formula  symmetry  lab value  functional  mean atomic volume [Å³/atom]
ordered CuInTe0.5S1.5  C2, No. 5  -  DFT (r2SCAN)  23
N4Y3Zr2  C2/m, No. 12  -  DFT (r2SCAN)  15
La3CS2  C2/m  -  DFT (r2SCAN)  24
SSbSm  P4/nmm, No. 129  -  DFT (r2SCAN)  25
Mn3Si  Pm-3n, No. 223  Mn3Si (Fm-3m): volume = 11.71 Å³/atom (diffraction)  DFT (r2SCAN)  13
S4SiZn2  I-42m, No. 121  -  B3LYP  22
FeO3Tm  Pnma, No. 62  volume = 11.10 Å³/atom (diffraction)  DFT (r2SCAN)  11
GeMgN4Sr3  Pnna, No. 52  volume = 16.37 Å³/atom (diffraction)  hybrid DFT (HSE06)  16
PSbSr2Zn  P-6m2, No. 187  -  r²SCAN+rVV10  28
Co2Ge  Pnma, No. 62  -  DFT (r2SCAN)  11
SSi  Cmcm, No. 63  -  hybrid DFT (HSE06)  25
Mg2RuSi2  C2/m, No. 12  -  DFT (r2SCAN)  17
InScTm  P6_3/mmc, No. 194  -  DFT (r2SCAN)  25
AlF5Sn  Immm, No. 71  -  r²SCAN+rVV10  15
Na2InAlTe4  I-42m  -  hybrid DFT (HSE06)  30
C2FY4  R3m, No. 160  -  hybrid DFT (HSE06)  20
KScTe2  R-3m, No. 166  -  hybrid DFT (HSE06)  33
La4CO3  Cmmm  -  DFT (r2SCAN)  18
B6Th  Pm-3m, No. 221  volume = 9.80 Å³/atom (diffraction)  DFT (r2SCAN)  10
KLaO6SrW  P4_2/nnm, No. 134  -  hybrid DFT (HSE06)  15
Sb2SnTe3  P-3m1, No. 164  -  r²SCAN+rVV10  32
Ba2LuO6Ta  Fm-3m, No. 225  -  r²SCAN+U  15
BaCu2S4Sn  P3_121, No. 152  -  r²SCAN+rVV10  23
A15 Mo3Ge  Pm-3n  -  DFT (r2SCAN)  15
BiO6Sr2Tm  P2_1/c, No. 14  -  r²SCANh  14
ordered Sr0.75Ca0.25O  Pm-3m, No. 221  -  DFT (r2SCAN)  16
Hg2GeSe4  I-4  volume = 25.93 Å³/atom (diffraction)  DFT (r2SCAN)  27
Co4Ge7Zr4  I4/mmm, No. 139  -  DFT (r2SCAN)  15
Ir2La3O  C2/c, No. 15  -  DFT (r2SCAN)  24
Ca3NSb  Pm-3m, No. 221  volume = 22.87 Å³/atom (diffraction)  DFT (r2SCAN)  23
In3Nb13  Fm-3, No. 202  -  DFT (r2SCAN)  19
ordered Mg0.5Cd0.5SnAs2  I-4, No. 82  -  DFT (r2SCAN)  28